Calculated properties

Formula & Symmetry & System & Method & Remark & Result & measured \\
\hline
ordered ZnS$_{0.2}$Te$_{0.8}$ & Imm2, no. 44 & - & PET-OMAD-S (machine-learned potential) & - & atomic volume 26.0 Å3/atom & - \\
CsHS & P2$_{1}$/m, no. 11 & - & DD-RSH-CAM & - & computed E$_{gap}$ 6.02 eV & - \\
CrN$_{2}$ & P6$_{3}$/mmc, no. 194 & - & r²SCAN0 & - & computed lowest direct band-gap energy E$_{dir}$ 1.364 eV & - \\
zinc-blende CdSe & F-43m & -1.5% uniaxial strain along [110] & PBE0 & - & atomic volume 28.8 Å3/atom & unstrained CdSe (P63mc): volume = 28.05 Å³/atom (diffraction) \\
GaAl$_{2}$NP$_{2}$ & Imm2, no. 44 & pressure: 6 GPa & DFT-PBEsol & without LO-TO splitting & highest phonon wavenumber at q = 0 (without LO–TO splitting) 732 cm⁻¹ & - \\
In2STe2 & Imm2 & - & HISS & - & computed lowest direct band-gap energy E$_{dir}$ 2.279 eV & - \\
Ba2PCl & R-3m & - & HSE06@PBE & - & computed lowest direct band-gap energy E$_{dir}$ 1.822 eV & - \\
NaLi3HfS4 & P-43m & - & DFT-r2SCAN & - & ρ 2.655 g/cm3; average distance from each atom to its closest neighbor 2.475 Å; lattice parameter a 6.029 Å; average distance from Li to its 4 nearest neighbors 2.538 Å & - \\
Cs$_{2}$MgZnSTe$_{2}$ & Cm, no. 8 & - & DFT-r2SCAN & - & static ε$_{r}$ 8.8 & - \\
HfScCu & P4/nmm, no. 129 & - & MACE-MPA-0 (machine-learned potential) & without LO-TO splitting & highest phonon wavenumber at q = 0 (without LO–TO splitting) 149 cm⁻¹ & - \\
In$_{4}$AsBi$_{3}$ & R3m, no. 160 & - & SevenNet-l3i5 (machine-learned potential) & - & lowest zone-centre optic mode frequency (negative when imaginary) 20.87 cm⁻¹ & - \\
RbMgP & P4/nmm, no. 129 & - & PET-OMat-S (machine-learned potential) & - & bulk modulus B$_{0}$ 24 GPa & - \\
RbKPdC$_{2}$ & P3m1, no. 156 & - & vdW-DF-C09 & - & lowest zone-centre optic mode frequency (negative when imaginary) 46.83 cm⁻¹ & - \\
ordered Sn$_{0.2}$Si$_{0.3}$Ge$_{0.5}$ & R3m, no. 160 & +2.25% [0001]/[1$\bar{1}$00] shear strain & rev-vdW-DF2 & - & E(ε) − E(0) 1.381 meV per atom; τ 0.783 GPa & - \\
Cr2InGaO6 & Pm & on the lattice of Mo2InGaO6 & N12-SX & - & net magnetic moment μ 0.60 Bohr magnetons per atom & - \\
Nb$_{4}$CuAl & I422, no. 97 & - & AM05 & - & density of electronic states g(E) within roughly 0.2 eV on either side of the Fermi level 0.884 states/eV per atom & - \\
ZrW$_{2}$Mo$_{5}$ & I4/mmm, no. 139 & same cell size and shape as TaW$_{2}$Mo$_{5}$ & DFT-r2SCAN & - & average distance from each atom to its closest neighbor 2.732 Å; mean distance d$_{avg}$ of the 8 nearest atoms from the Zr site 2.768 Å & - \\
InMgBi & F$\bar{4}$3m, no. 216 & pressure: 3 GPa & HSE03 & - & computed E$_{gap}$ 0.00 eV & - \\
ZnPbSn2P3Sb & P1 & +1% biaxial strain in the (100) plane & GAM & - & lowest zone-centre optic mode frequency (negative when imaginary) 55.27 cm⁻¹ & - \\
ordered Hg$_{0.5}$Zn$_{0.5}$Se & P3m1, no. 156 & - & DFT-PBEsol & - & Voigt–Reuss–Hill shear modulus 18.55 GPa; E$_{VRH}$ 50.10 GPa; C$_{11}$ 77.06 GPa; C$_{12}$ 43.46 GPa; C$_{13}$ 39.67 GPa; C$_{33}$ 106.2 GPa & - \\
Fr$_{3}$CsPt$_{2}$H$_{4}$ & Amm2, no. 38 & +3% equibiaxial strain in (100) & DFT-HSE06 & without LO-TO splitting & highest phonon wavenumber at q = 0 (without LO–TO splitting) 1930 cm⁻¹ & - \\
Cs$_{2}$PbSe$_{2}$O$_{8}$ & R$\bar{3}$m, no. 166 & - & DFT-r2SCAN & - & lattice parameter a 5.896 Å; c-axis lattice parameter 23.30 Å; ρ 5.392 g/cm3; average distance from each atom to its closest neighbor 1.911 Å; average distance from Se to its 4 nearest neighbors 1.652 Å & - \\
Pb3SnS2Se2 & Cmmm & at 4 GPa & optPBE-vdW & without LO-TO splitting & highest phonon wavenumber at q = 0 (without LO–TO splitting) 228 cm⁻¹ & - \\
ZrPdAg & P4/nmm, no. 129 & - & DFT-r2SCAN & - & atomic volume 18.2 Å3/atom & - \\